PdSb2 in C2/c, -2.4% biaxial strain in the (001) plane / DFT (PBE) / average volume per atom: 26.2 A^3/atom; vs experiment: unstrained PdSb2 (Pa-3): volume 22.51 Å³/atom (diffraction)
orthorhombic PbWO5 in Pmm2, at p = 8 GPa / DFT (PBEsol) / average volume per atom: 13.9 A^3/atom
trigonal Cd4Hg2S3Se3 in P3m1 / Stillinger-Weber (force field) / average volume per atom: 26.3 A^3/atom
orthorhombic ordered SnZr0.5Ti0.5O3 in Pmm2, under uniaxial strain of +3% in the [010] direction / DFT (PBEsol) / average volume per atom: 13.6 A^3/atom
orthorhombic ordered InP0.25As0.5Sb0.25 in Amm2, under uniaxial strain of +0.8% in the [010] direction / GFN1-xTB (tight binding) / average volume per atom: 29.1 A^3/atom
ZnPb3O4 in P4mm / r2SCAN+rVV10 / average volume per atom: 17.9 A^3/atom
monoclinic Ag3Cu3Sn2 in Pm, (100)-plane biaxial strain: -1% / DFT (PBE) / average volume per atom: 17.0 A^3/atom
rhombohedral Cd2BiCl in R-3m / PET-OMAD-S (machine-learned potential) / average volume per atom: 26.9 A^3/atom
orthorhombic Nb4CN3 in Pmm2, at p = 9 GPa / PET-OMat-S (machine-learned potential) / average volume per atom: 10.9 A^3/atom
cubic In2Cu in Fm-3m / DFT (PBEsol) / average volume per atom: 20.5 A^3/atom
Mg3Zn2CdTe6 in P31m / MACE-MPA-0 (machine-learned potential) / average volume per atom: 33.4 A^3/atom
Ti3NbCo12 in Cmmm, -2.25% biaxial strain in the (010) plane / DFT (PBEsol) / average volume per atom: 10.7 A^3/atom
monoclinic In3Ga3P2As4 in Pm / DFT (PBEsol) / average volume per atom: 24.5 A^3/atom
RuNi3N in C2/m / DFT (PBE) / average volume per atom: 10.8 A^3/atom
Hg5SSe4 in R3m / PET-MAD-S 1.6 (machine-learned potential) / average volume per atom: 29.0 A^3/atom
trigonal ZrMoN2 in P-3m1, (0001)-plane biaxial strain: -3% / PET-OMAD-S (machine-learned potential) / average volume per atom: 10.4 A^3/atom
orthorhombic ordered Ta0.5Nb0.5WCN in Pmm2, (001)-plane biaxial strain: +4.5% / MACE-MPA-0 (machine-learned potential) / average volume per atom: 11.1 A^3/atom
cubic LiAg7 in Fm-3m / RPBE / average volume per atom: 18.3 A^3/atom
tetragonal Pt5InPb in P4/mmm / DFT (PBE) / average volume per atom: 18.6 A^3/atom
zinc-blende SnC in F-43m, -0.8% uniaxial strain along [110] / DFT (PBEsol) / average volume per atom: 15.9 A^3/atom
tetragonal PbCaHf2O6 in P4/mmm, at p = 6 GPa / DFT (PBE) / average volume per atom: 13.4 A^3/atom
orthorhombic ordered Ba0.5Ca0.5MgZn in Amm2, (100)-plane biaxial strain: +1% / MACE-MPA-0 (machine-learned potential) / average volume per atom: 26.7 A^3/atom
tetragonal trinickel phosphide / PET-OMat-S (machine-learned potential) / average volume per atom: 10.9 A^3/atom; vs experiment: volume 10.98 Å³/atom (diffraction)
WC-type niobium mononitride in P-6m2, (10-10)-plane biaxial strain: -2.4% / DFT (PBE) / average volume per atom: 10.6 A^3/atom; vs experiment: unstrained NbN (P-6m2): volume 10.44 Å³/atom (diffraction)
trigonal ordered In0.5Al0.5Bi in P3m1 / DFT (PBE) / average volume per atom: 36.6 A^3/atom
hexagonal lithium bromide (LiBr) in P63/mmc, (10-10)-plane biaxial strain: -1% / PET-OMAD-S+D3(BJ) (machine-learned potential) / average volume per atom: 18.3 A^3/atom; vs experiment: unstrained LiBr (Fm-3m): volume 20.81 Å³/atom (diffraction)
monoclinic ordered Si0.5Sn0.5 in Cm, (010)-plane biaxial strain: +2% / PET-OMAD-S (machine-learned potential) / average volume per atom: 27.4 A^3/atom
H-phase Ti2AlN / DFT (PBE) / average volume per atom: 13.2 A^3/atom
rhombohedral LiMoC2 in R-3m / DFT (PBEsol) / average volume per atom: 10.3 A^3/atom
orthorhombic ordered HfSi0.75Ge0.25 in Cmmm / DFT (PBE) / average volume per atom: 18.2 A^3/atom
tetragonal SnSi2 in I-4m2, (110)-plane biaxial strain: +1.6% / GFN1-xTB (tight binding) / average volume per atom: 25.5 A^3/atom
rhombohedral Zr2MnCoSe2 in R3m / MACE-MPA-0 (machine-learned potential) / average volume per atom: 17.2 A^3/atom